| Crystal | Space group | System | Method | Remark | Result | measured |
|---|---|---|---|---|---|---|
| orthorhombic Sc2TiO5 | Cmc21 | - | r²SCAN | - | E_f -3.68 eV/atom | - |
| cubic LuAuSi | F-43m | temperature: 300, bands: hse06, carriers: holes, doping: 19 | perturbation theory (r²SCAN) | - | ε_∞ (AMSET input) 18.1 | - |
| WBSe3 | R-3m | - | Boltzmann equation in r²SCAN+rVV10 | - | off-diagonal fraction κ_OD/κ_L at room temperature (BTE, r2SCAN) 0.13 %; mean fractional phonon linewidth at room temperature from r²SCAN Boltzmann transport calculations 0.21 %; isotropically averaged lattice contribution to the thermal conductivity at room temperature (vdW-corrected r2SCAN) 49.9 W/mK | - |
| hexagonal magnesium sulfide | P63mc | - | r²SCAN | - | atomic volume 22.7 A^3/atom | MgS (Fm-3m): volume 17.61 Å³/atom (diffraction) |
| orthorhombic AlGe2P | Pmm2 | - | r²SCAN | - | modulus of rigidity (G) 53 GPa; modulus of elasticity 131 GPa | - |
| trigonal Mn3FeCrS5 | P3m1 | - | r²SCAN | - | atomic volume 16.4 A^3/atom | - |
| tetragonal GeSi5 | I-4m2 | temperature: 300 | r²SCAN+rVV10 | - | lattice thermal conductivity κ_L in the c direction at room temperature from the phonon BTE with the r2SCAN functional 50.58 W/mK | - |
| orthorhombic ScHfB4 | Immm | - | PBEsol | - | modulus of rigidity (G) 236 GPa; modulus of elasticity 528 GPa | - |
| Cs4Cu6O5 | P31m | - | r²SCAN+U | - | B_0 16 GPa | - |
| Cu3ZnPo4 | I-42m | - | r²SCAN+rVV10 | - | atomic volume 28.0 A^3/atom | - |
| orthorhombic Ge2As2S7 | Fdd2 | - | r²SCAN | - | volumetric mass density 2.22 g/cc; decomposition energy (negative if stable) 16 meV atom⁻¹; cohesive energy 3.39 eV/atom | - |
| orthorhombic TlGdTi2O6 | Pmc21 | - | HSE06, on the structure from r²SCAN, of the electrons alone, at long wavelengths | - | birefringence at the HSE06 level 0.092; n_HSE06 2.389 | - |
| hexagonal DyGaAl | P63/mmc | (10-13) surface | r²SCAN | - | E_surf 1.28 J m⁻² | - |
| monoclinic Hg3W4Mo2Se12 | C2/m | temperature: 600, bands: hse06, carriers: electrons, doping: 19 | AMSET without the carriers' screening of phonons (r²SCAN's bands fitted to HSE06's, with spin-orbit coupling) | - | n-type Seebeck coefficient S (10¹⁹ cm⁻³, 600 K, AMSET) -498 μV K⁻¹ | - |
| tetragonal Al2SiSe | I-42d | - | HSE06 with spin-orbit coupling where it matters, at 300 K | - | hole density-of-states effective mass (HSE06) 2.14 m0 | - |
| rhombohedral PbGeTeSe | R3m | - | r²SCAN with spin-orbit coupling | - | r2SCAN spin splitting at the conduction band minimum 100 meV; coefficient of the k-linear term in the conduction-band-edge spin splitting calculated with r2SCAN 2.02 eV Å; proportion of Rashba-type spin texture at the CB edge calculated with r²SCAN 95 %; fraction of the CBM spin texture along a single axis (r2SCAN) 65 %; overall uniaxial spin fraction at the conduction band minimum in r²SCAN 53 %; r2SCAN VBM valley splitting 0.000 meV | - |
| CuBe4O4F | P-3m1 | temperature: 300, grain: 20, mass of: F, mass: 59.0 | Boltzmann equation in r²SCAN+U, with F's mass set to 59 | - | κ_l,avg (300 K, BTE, r2SCAN+U, mass of one element modified) 106.87 W/mK; largest principal value of the r2SCAN+U BTE lattice thermal conductivity tensor at room temperature after mass substitution on one element 133.02 W/mK; minimum over directions of the lattice thermal conductivity κ_l at room temperature from r2SCAN+U Boltzmann transport with mass substitution on one element 54.56 W/mK; r²SCAN+U Boltzmann-transport phonon thermal conductivity anisotropy factor (maximum/minimum) at room temperature with one element's atomic mass altered 2.44; r2SCAN+U BTE mean phonon thermal conductivity κ_ph at room temperature with no isotope disorder and the mass of one element substituted 109.38 W/mK; average frequency-normalised phonon broadening at room temperature from Boltzmann transport in r2SCAN+U with a modified mass for one element 0.36 % | - |
| trigonal NaAgPa2N4 | P-3m1 | - | HSE06 | without LO-TO splitting | highest-frequency Γ mode without LO–TO splitting 652 cm^-1 | - |
| orthorhombic HfTaZnGa4Ge | Pmm2 | (011) surface | r²SCAN | - | E_surf 1.51 J m⁻² | - |
| cubic BaSrAuP | F-43m | (110) surface | r²SCAN+rVV10 | - | E_surf 0.73 J m⁻² | - |
| triclinic CsIn5(TeO3)4Br8 | P1 | - | r²SCAN+rVV10 | - | magnetic moment 0.00 μB per atom | - |
| Pt4Cu3Ge | I4/mmm | - | r²SCAN | - | E_f -0.27 eV/atom | - |
| GaN5 | Cm | - | r²SCAN with independent particles and HSE06's gap, at long wavelengths | - | long-wavelength birefringence in the independent-particle approximation 0.298; n(0) (IPA) 1.78 | - |
| triclinic Th4TiGe4MoN14 | P1 | (010) surface | r²SCAN | may be polar | E_surf 1.64 J m⁻² | - |